First-principles data

crystal & space group & system & expt. & theory & result \\
\hline
tetragonal Ta$_{2}$V$_{2}$WFe intermetallic & P4mm & - & - & PBEsol & lowest ω$_{opt}$(Γ) (< 0 if imaginary) 69.06 1/cm \\
CaZnAl & P-62m & - & - & LDA & average volume per atom 19.8 Å³/atom \\
orthorhombic HgS (mercury sulfide) & Pmmn & - & HgS (cinnabar, P3121): density = 8.05 g/cm³ (single crystal) & PBEsol & density 6.892 g/cc; mean NN distance 2.521 Å; lattice parameter a 4.187 Å; unit cell dimension b 13.00 Å; lattice parameter c 6.180 Å; ⟨d$_{NN}$⟩ (S site, 4-fold coordination) 2.567 Å \\
Ca3Al & Pm-3m & - & - & HSE06 & computed E$_{g}$ 0.00 eV \\
tetragonal AgLaZnIn$_{2}$ intermetallic & I4mm & on the lattice of MgLaZnIn2 & - & r2SCAN & mean NN distance 2.825 Å; average first-shell bond length around the Ag site 2.535 Å \\
BaCO3 & Imm2 & - & BaCO3 (Pnma): volume = 15.19 Å³/atom (diffraction) & rMS-RPBEl & average volume per atom 17.0 Å³/atom \\
monoclinic Na$_{2}$SbTe$_{4}$Y & P2/m & - & - & r2SCAN & lowest ω$_{opt}$(Γ) (< 0 if imaginary) 43.06 1/cm; average high-frequency dielectric constant 9.462; directionally averaged long-wavelength refractive index 3.076 \\
orthorhombic WPt$_{2}$ intermetallic & Immm & -2.25% uniaxial strain along [100] & - & EAM (force field) & lowest ω$_{opt}$(Γ) (< 0 if imaginary) 63.14 1/cm \\
trigonal AgH$_{6}$LiNaRh & P3m1 & - & - & OFR2 & enthalpy of formation -0.22 eV atom⁻¹ \\
GaN (gallium nitride) & - & +2% biaxial strain in the (10-10) plane & unstrained GaN (P63mc): volume = 11.52 Å³/atom (diffraction) & PBE0 & average volume per atom 11.7 Å³/atom \\
orthorhombic Ca$_{2}$Rh$_{2}$Ag intermetallic & Immm & - & - & HSE06 & DOS within ~0.2 eV of E$_{F}$ 0.313 states/eV per atom \\
Ba2Cu2STeSe & Cm & +2% biaxial strain in the (001) plane & - & HSE06 & computed smallest direct gap 1.841 eV; E$_{strained}$ − E$_{unstrained}$ 4.026 meV atom⁻¹; average in-plane stress (σ$_{xx}$ + σ$_{yy}$)/2 (tensile > 0) 1.176 GPa \\
monoclinic HgIn$_{4}$SeTe$_{2}$ & P2/m & at 4 GPa & - & HSE06 & computed E$_{g}$ 0.00 eV \\
LaTaNbRu3 & I4/mmm & - & - & HSE03 & computed E$_{g}$ 0.00 eV \\
Ti3RuRh2 & P4/mmm & - & - & r2SCAN & lattice parameter a 3.111 Å; lattice parameter c 9.063 Å; density 8.529 g/cc; mean NN distance 2.658 Å \\
tetragonal ordered LiI$_{0.5}$Br$_{0.5}$ & I$\bar{4}$2d & - & - & r2SCAN & enthalpy of formation -1.67 eV atom⁻¹ \\